Computed values

formula & symmetry & system & experiment & functional & remark & volume per atom [Å³ per atom] \\
\hline
MnZnSe$_2$ & R3m, #160 & - & - & MACE-MPA-0 (machine-learned potential) & not the ground state & 25 \\
Fe$_4$SeTe$_3$ & P4mm, #99 & - & - & PBE+D3(BJ) & - & 20 \\
Co$_3$PtNi$_3$ & R3m, #160 & - & - & EAM (force field) & - & 12 \\
wurtzite InN & P63mc & -0.5% uniaxial strain along [0001] & unstrained InN (P63mc): volume = 15.39 Å³/atom (diffraction) & AM05 & - & 15 \\
ThIr$_2$Si$_2$ & P4/nmm, #129 & +3% biaxial strain in the (001) plane & - & PBEsol & - & 18 \\
In$_4$PAs$_3$ & Cm, #8 & - & - & PW91 & - & 29 \\
LaNbO$_4$ & P$\bar{4}$m2, #115 & - & LaNbO4 (C2/c): volume = 13.85 Å³/atom (diffraction) & LDA & - & 12 \\
CuZnAs & F$\bar{4}$3m, #216 & - & - & PBE & - & 17 \\